Computed values

* AlAs, pressurized to 3 GPa: PBE0@PBE computed bandgap 2.67 eV; vs lab value: AlAs (zinc blende, F-43m) at ambient pressure: band gap = 2.2 eV (300 K)
* Be3ZnSe4 [No. 215]: r2SCAN+D4 computed bandgap 3.15 eV
* Cs2ZnH4 [No. 139]: GGA-PBEsol computed bandgap 1.51 eV
* CsNaO [No. 129]: evGW0@PBEsol computed bandgap 2.89 eV
* BaSr2ZrAl2O9 [No. 164], +1% (0001) biaxial strain, out-of-plane dimension fixed: HSE06 computed bandgap 0.00 eV
* Sn2Pb3Se2Te3 [No. 160], [1-100] axis strained uniaxially by -0.8%: optB88-vdW computed bandgap 0.25 eV
* 1T-HfS2 [No. 164], pressurized to 8 GPa: MN12-SX computed bandgap 1.19 eV; vs lab value: HfS2 (1T octahedral layered, P-3m1) at ambient pressure: band gap = 1.96 eV
* BeO [No. 216]: evGW0@PBEsol computed bandgap 9.73 eV; vs lab value: BeO (P63mc): band gap = 10.4 eV
* Sc2AgZn [Cmcm]: LDA computed bandgap 0.00 eV
* chalcopyrite MgGeSb2: DD-RSH-CAM computed bandgap 0.91 eV
* TaSe2 [No. 166], uniaxial ε_[11-20] = -2.25%, ε⊥ = 0: rVV10 computed bandgap 0.00 eV; vs lab value: unstrained TaSe2 (P63/mmc): band gap = 0 eV (a metal, no gap)
* Sr3As2 [No. 164], at the lattice parameters of Ca3As2: PBEsol+D3 computed bandgap 0.87 eV